Q: What does hybrid DFT (HSE06) give for K2MgF4 in I4/mmm, tetragonal?
A: The calculated E_g is 8.95 eV.

Task: estimate the hybrid DFT (HSE06) result for LiBO2 in Cmc21, orthorhombic.
Answer: calculated E_g 7.04 eV
Experimentally, LiBO2 (P21/c) has an optical gap of 7.56 eV (vacuum-UV transmission cutoff).

Task: estimate the r²SCAN+rVV10 result for K2PdC2 in Fddd, orthorhombic.
Answer: calculated E_g 1.62 eV
Experimentally, K2PdC2 (P-3m1) has an optical gap of 2.55 eV (at the absorption edge's inflection point, at an unstated temperature, by diffuse reflectance, on a powder).

Task: estimate the hybrid DFT (HSE06) result for Cu2SnS3 in Cc.
Answer: calculated E_g 0.57 eV

Task: estimate the hybrid DFT (HSE06) result for B2P3 in Cm, monoclinic.
Answer: calculated E_g 1.12 eV

Q: What does DD-RSH-CAM with spin-orbit coupling give for Sr2InTaO6 in I4/m, tetragonal?
A: The calculated E_g is 7.26 eV.
Experiment gives Sr2InTaO6 (P21/c) a band gap of 3.84 eV (powder, diffuse reflectance).

Task: estimate the DFT (r2SCAN) result for Y2FeGe6 in Amm2, orthorhombic.
Answer: calculated E_g 0.00 eV

Task: estimate the r²SCAN+rVV10 result for KAuI3 in P21/c, monoclinic.
Answer: calculated E_g 0.69 eV